Simulation summary

compound, space group, case, method, result, experimental value
hexagonal WTiS2Te2, #187, "point defect As_{Te}, 1 in 8", PBE+D3(BJ), "length of lattice vector a 3.230 Å; length of lattice vector c 13.45 Å; ⟨dNN⟩ (dopant site, 3-fold coordination) 2.654 Å; volume change per atom -1.395 %", -
ZnInAlO4, Imma, -, PBEsol, length of lattice vector a 5.916 Å; b-axis lattice constant 6.119 Å; length of lattice vector c 8.589 Å, -
monoclinic ZrO2, #12, "point defect Y_{Zr} (site 2 of 2), 8.33% Y", PBE, "length of lattice vector a 13.43 Å; b-axis lattice constant 4.029 Å; length of lattice vector c 7.111 Å; ⟨dNN⟩ (dopant site, 6-fold coordination) 2.263 Å; volume change per atom 1.556 %", -
monoclinic ordered PtGe0.125Si0.875, #6, "point defect As_{Si} (site 2 of 7), 14.3% As", PBEsol, "length of lattice vector a 5.948 Å; b-axis lattice constant 3.618 Å; length of lattice vector c 11.42 Å; ⟨dNN⟩ (dopant site, 8-fold coordination) 2.726 Å; volume change per atom 2.025 %", -
trigonal ordered W0.5Mo0.5STe, #156, -, rev-vdW-DF2, length of lattice vector a 3.347 Å; length of lattice vector c 13.10 Å, -
Cd3Zn3SSe5, P3m1, -, PBEsol, length of lattice vector a 4.092 Å; length of lattice vector c 20.42 Å, -
beta-BiI, -, "point defect Te_{I} (site 1 of 2), 1 in 12", PBE+D3(BJ), "length of lattice vector a 14.36 Å; b-axis lattice constant 4.351 Å; length of lattice vector c 10.55 Å; ⟨dNN⟩ (dopant site, 2-fold coordination) 2.958 Å; volume change per atom -1.679 %", -
orthorhombic PbSe, #63, -, rev-vdW-DF2, length of lattice vector a 4.281 Å; b-axis lattice constant 12.00 Å; length of lattice vector c 4.471 Å, -
TaNi3, Pmmn, -, PBE, length of lattice vector a 4.250 Å; b-axis lattice constant 5.115 Å; length of lattice vector c 4.553 Å; crystallographic density Dx 11.98 g/cm3; average nearest-neighbor distance ⟨dNN⟩ 2.536 Å; shortest nearest-neighbor distance 2.528 Å, "a = 4.25, b = 5.114, c = 4.542 Å (diffraction, on the paper's own axes)"
monoclinic NbWSe4, #8, -, PBE+D3(BJ), length of lattice vector a 12.60 Å; b-axis lattice constant 3.357 Å; length of lattice vector c 5.815 Å; crystallographic density Dx 8.103 g/cm3; average nearest-neighbor distance ⟨dNN⟩ 2.545 Å; conventional unit cell angle β 98.95 deg, -
cubic SrSnO3, Pm-3m, -, PBE, length of lattice vector a 4.102 Å; crystallographic density Dx 6.119 g/cm3; average nearest-neighbor distance ⟨dNN⟩ 2.221 Å; mean bond length at the Sr site for 12-fold coordination 2.901 Å, "SrSnO3 (perovskite, Pnma): density 6.434 g/cm³ (from unit-cell volume)"
trigonal ordered Sn0.25Si0.25Ge0.5, #156, "point defect Ga_{Si} (site 2 of 3), 1 in 9", PBE, "length of lattice vector a 4.186 Å; length of lattice vector c 20.48 Å; ⟨dNN⟩ (dopant site, 4-fold coordination) 2.534 Å; volume change per atom 0.171 %", -
Ru, -, -, PBE, length of lattice vector a 2.722 Å; length of lattice vector c 4.288 Å, "a = 2.706, c = 4.282 Å (close-packed hexagonal)"
V2AlC MAX phase, -, "point defect Hg_{Al}, 1 in 8", r2SCAN, "length of lattice vector a 2.899 Å; length of lattice vector c 13.21 Å; ⟨dNN⟩ (dopant site, 12-fold coordination) 2.846 Å; volume change per atom 1.700 %", -
Y2Te2Se, -, "point defect Sb_{Te} in a sheet, 1 in 14", PBEsol, "length of lattice vector a 4.177 Å; height difference Δz between the highest and lowest atoms 6.997 Å; ⟨dNN⟩ (dopant site, 3-fold coordination) 2.975 Å; change in the in-plane area per atom -1.081 %", -
monoclinic Sr2HfSnO6, #12, "point defect F_{O} (3-fold site), 4.17% F", r2SCAN, "length of lattice vector a 10.04 Å; b-axis lattice constant 5.779 Å; length of lattice vector c 5.805 Å; ⟨dNN⟩ (dopant site, 2-fold coordination) 2.275 Å; volume change per atom 1.987 %", -
spinel CdAl2O4, #227, -, PBEsol, length of lattice vector a 8.395 Å; crystallographic density Dx 5.173 g/cm3; average nearest-neighbor distance ⟨dNN⟩ 1.968 Å; mean bond length at the Cd site for 4-fold coordination 2.109 Å, -
Ta3VO10, Pm, "F substituting for O (site 1 of 10), 10% F", PBEsol, "length of lattice vector a 3.808 Å; b-axis lattice constant 3.910 Å; length of lattice vector c 12.79 Å; ⟨dNN⟩ (dopant site, 2-fold coordination) 1.988 Å; volume change per atom 2.091 %", -
orthorhombic Au3Ag3Sn2, #38, "point defect Ni_{Au} (site 2 of 2), 1 in 12", PBE, "length of lattice vector a 4.832 Å; b-axis lattice constant 6.120 Å; length of lattice vector c 10.44 Å; ⟨dNN⟩ (dopant site, 12-fold coordination) 2.953 Å; volume change per atom -1.222 %", -
monoclinic ordered InP0.375As0.25Sb0.375, #6, -, r2SCAN, length of lattice vector a 7.597 Å; b-axis lattice constant 8.761 Å; length of lattice vector c 7.605 Å; crystallographic density Dx 5.309 g/cm3; average nearest-neighbor distance ⟨dNN⟩ 2.625 Å; conventional unit cell angle β 109.4 deg, -
W3VS4Se4, P-6m2, -, PBE+D3(BJ), length of lattice vector a 3.216 Å; length of lattice vector c 24.53 Å, -
CuO, -, sheet, PBEsol, length of lattice vector a 3.813 Å; height difference Δz between the highest and lowest atoms 0.514 Å, -
BiSbSeTe2, -, sheet, r2SCAN, length of lattice vector a 4.260 Å; b-axis lattice constant 7.398 Å; average nearest-neighbor distance ⟨dNN⟩ 3.004 Å; height difference Δz between the highest and lowest atoms 7.185 Å; mean bond length at the Se site for 6-fold coordination 3.070 Å, -
orthorhombic Ge3Si4, #44, "point defect As_{Si} (site 6 of 8), 1 in 16", PBEsol, "length of lattice vector a 3.938 Å; b-axis lattice constant 3.922 Å; length of lattice vector c 38.65 Å; ⟨dNN⟩ (dopant site, 4-fold coordination) 2.442 Å; volume change per atom 0.306 %", -
Ti3Nb3Al2C4, P3m1, "Sc substituting for Ti (site 2 of 3), 11.1% Sc", r2SCAN, "length of lattice vector a 3.119 Å; length of lattice vector c 18.86 Å; ⟨dNN⟩ (dopant site, 3-fold coordination) 2.231 Å; volume change per atom 1.201 %", -
monoclinic Sb4Ga2Se6Te3, #8, -, PBE+D3(BJ), length of lattice vector a 19.04 Å; b-axis lattice constant 4.008 Å; length of lattice vector c 13.19 Å; crystallographic density Dx 6.280 g/cm3; average nearest-neighbor distance ⟨dNN⟩ 2.769 Å; conventional unit cell angle β 128.8 deg, -
rhombohedral ordered Hf0.2Ti0.8N, #166, "point defect C_{N} (site 2 of 3), 1 in 20", r2SCAN, "length of lattice vector a 3.049 Å; length of lattice vector c 37.14 Å; ⟨dNN⟩ (dopant site, 6-fold coordination) 2.111 Å; volume change per atom 0.362 %", -
MoReS2Te2, Imm2, "In substituting for Re, 1 in 4", r2SCAN, "length of lattice vector a 7.500 Å; b-axis lattice constant 7.223 Å; length of lattice vector c 10.48 Å; ⟨dNN⟩ (dopant site, 3-fold coordination) 2.662 Å; volume change per atom 6.067 %", -
NbCoSn half-Heusler, -, -, PBEsol, length of lattice vector a 5.891 Å; crystallographic density Dx 8.789 g/cm3; average nearest-neighbor distance ⟨dNN⟩ 2.551 Å; mean bond length at the Sn site for 4-fold coordination 2.551 Å, "a = 5.947 Å (diffraction), density 8.51 g/cm³ (half-Heusler, polycrystal, 99.86% dense, spark plasma sintered, Archimedes)"
Sc2YGaN4, Pmmm, "O substituting for N (next to 2 Ga, 2 Sc and 2 Y), 1 in 16", PBEsol, "length of lattice vector a 3.173 Å; b-axis lattice constant 4.627 Å; length of lattice vector c 6.303 Å; ⟨dNN⟩ (dopant site, 6-fold coordination) 2.317 Å; volume change per atom -0.272 %", -
orthorhombic ordered Mg0.2Hg0.8Te, #22, -, PBEsol, length of lattice vector a 6.506 Å; b-axis lattice constant 6.510 Å; length of lattice vector c 32.36 Å, -
orthorhombic HfTaNbC3, #44, -, r2SCAN, length of lattice vector a 3.196 Å; b-axis lattice constant 4.523 Å; length of lattice vector c 9.592 Å, -